Computed values

| Crystal | Symmetry | Case | Functional | Remark | Result | experimental value |
|---|---|---|---|---|---|---|
| ordered W0.5Mo0.5O3 | Fm-3m | +2.4% equibiaxial strain in (001), other strain components zero | DFT-r2SCAN | - | mean distance to the nearest neighbour 1.899 Å; shortest distance from Mo to its first shell of neighbours 1.857 Å; longest distance from Mo to its first shell of neighbours 1.967 Å | - |
| Pb3ZrTi2O9 | Cmmm | - | mBJ | doubtful | hole mass (harmonic mean over directions) 0.610 m_e | - |
| ordered CdSe0.5Te0.5 | P-4m2 | - | GW (G0W0 from PBE) | - | theoretical smallest direct gap 1.081 eV | - |
| AlGaIn2N4 | P3m1 | +1.2% axial strain in the [0001] direction | PET-MAD-S 1.6+D3(BJ) (machine-learned potential) | - | energy relative to the unstrained cell 1.747 meV/atom; uniaxial stress, positive in tension 3.518 GPa | - |
| NbP | I41md | (100)-plane biaxial strain: +0.75% | PET-MAD-S 1.6 (machine-learned potential) | - | lowest optical phonon at the zone centre (negative if imaginary) 173.6 cm⁻¹ | - |
| GaInSeTe | Cm | (100)-plane biaxial strain: -1.5% | PET-OMAD-S+D3(BJ) (machine-learned potential) | - | energy relative to the unstrained cell 3.570 meV/atom; mean in-plane stress, positive in tension -1.386 GPa | - |
| marcasite-type NiSb2 | - | - | PET-MAD-S 1.6 (machine-learned potential) | - | volume 21.2 Å³/atom | volume = 20.95 Å³/atom (diffraction) |
| CrNbTe4 | P2/m | on the lattice of CrVTe4 | rev-vdW-DF2 | - | mean distance to the nearest neighbour 2.718 Å; mean distance from the Nb site to its 6 nearest neighbours 2.789 Å | - |